Calculated properties

We ran CHGNet 0.3.0 (machine-learned potential) on WO3 in Pbcn (remark: without LO-TO splitting) and found that its highest Γ-point phonon frequency is 1053 cm⁻¹.
We ran optB88-vdW on Li2TeIBr5 in Cm, No. 8 (+2% uniaxial strain along [100]) (remark: without LO-TO splitting) and found that its highest Γ-point phonon frequency is 270 cm⁻¹.
When Ca4Po3Te in Pm-3m (+1.2% biaxial strain in the (001) plane) is calculated with PBEsol (remark: without LO-TO splitting), the highest Γ-point phonon frequency is 166 cm⁻¹.
When ordered CsLi2As0.5Sb0.5 in Pmm2, No. 25 is calculated with PBEsol (remark: without LO-TO splitting), the highest Γ-point phonon frequency is 433 cm⁻¹.
We ran MACE-MPA-0 (machine-learned potential) on La4Co2Zn2BC in I4/mmm (remark: without LO-TO splitting) and found that its highest Γ-point phonon frequency is 792 cm⁻¹.
When SnHg3Se2Te2 in Fmm2 is calculated with HSE06 (remark: without LO-TO splitting), the highest Γ-point phonon frequency is 137 cm⁻¹.
We ran HSE06+D3(BJ) on In2Ga2S3Se in R3m (remark: without LO-TO splitting) and found that its highest Γ-point phonon frequency is 335 cm⁻¹.
We ran PET-OMAD-S (machine-learned potential) on Al2Ga2P2BiSb in Pmm2, No. 25 (remark: without LO-TO splitting) and found that its highest Γ-point phonon frequency is 389 cm⁻¹.
When AgPtMg2 in P4/mmm, No. 123 is calculated with LDA (remark: without LO-TO splitting), the highest Γ-point phonon frequency is 300 cm⁻¹.
We ran HSE06 on Fe3Ge in Pm-3m, No. 221 (-1.6% biaxial strain in the (001) plane) (remark: without LO-TO splitting) and found that its highest Γ-point phonon frequency is 295 cm⁻¹.
We ran vdW-DF3-opt1 on HfSeH2 in R3m, No. 160 (-2.25% biaxial strain in the (0001) plane) (remark: without LO-TO splitting) and found that its highest Γ-point phonon frequency is 1517 cm⁻¹.
We ran PBEsol on Lu2O3 in Pnma, No. 62 (on the lattice of Y2O3) (remark: without LO-TO splitting) and found that its highest Γ-point phonon frequency is 568 cm⁻¹. As measured, unstrained Lu2O3 (Ia-3) has a highest zone-centre phonon of 612 cm⁻¹ (Raman).